Simulation summary

formula; symmetry; case; measured; functional; result
MnCoNi6; P4/mmm; +0.8% biaxial strain in the (001) plane; -; optB88-vdW; "D(EF) 1.247 states/eV per atom; spin polarization near the Fermi level -61.03 %; maximum local spin moment 3.255 μ_B"
NaBa3N (sodium barium nitride); P63/mmc; -; a = 8.441, c = 6.982 Å (hexagonal antiperovskite); r²SCAN; "volumetric mass density 3.419 g/cm3; average nearest-neighbour interatomic distance 3.032 angstrom; unit-cell edge length a 8.514 angstrom; cell length c 6.946 angstrom; average of the 12 shortest interatomic distances from the Na site 4.373 angstrom"
t-HfO2; -; +0.8% uniaxial strain along [100]; unstrained HfO2 (monoclinic, P21/c): smallest direct gap 5.61 eV (powder, 300 K, diffuse reflectance); r²SCAN; computed Eg^dir 5.303 eV
TiNbCN; R3m; -; -; GGA-PBEsol; "mean density of states in a window of roughly ±0.2 eV centred on EF 0.334 states/eV per atom; average electron speed at the Fermi level 6.511 10⁵ m/s"
Pb4S3Se; R-3m; -4.5% biaxial strain in the (0001) plane, other dimensions held; -; GGA-PBEsol; "average nearest-neighbour interatomic distance 2.877 angstrom; minimum distance from Se to its nearest neighbors 2.948 angstrom; maximum first-shell bond length around selenium 2.948 angstrom"
cubic BaCl2; Fm-3m; -; -; GW (G₀W₀@PBE); computed band-gap energy 7.73 eV
Ta2Nb4CN2; C2; -; -; GGA-PBE; atomic volume 13.7 Å³ per atom
Cd3Zn2O5; R-3m; on the lattice of Mg3Zn2O5; Cd0.6Zn0.4O (alloy, Fm-3m): optical gap 3.0 eV (film, Transmission and reflection); r²SCAN; computed band-gap energy 0.95 eV
HfVO4 (hafnium vanadium oxide); Pc; on the lattice of HfWO4; -; GGA-PBEsol; magnetic moment per atom 0.17 μ_B/atom
RuCoNiGe6 (ruthenium cobalt nickel germanide); C2/m; -; -; LAK; mean density of states in a window of roughly ±0.4 eV centred on EF 0.406 states/eV per atom
Ta2O5; Pmm2; -1.2% uniaxial strain along [010]; unstrained Ta2O5 (Pmmm): volume 12.73 Å³/atom (diffraction); PET-OMat-S (machine-learned potential); atomic volume 12.7 Å³ per atom
BiSbTe3; -; freestanding sheet; -; PBE+rVV10L; E_vac − E_VBM 5.09 eV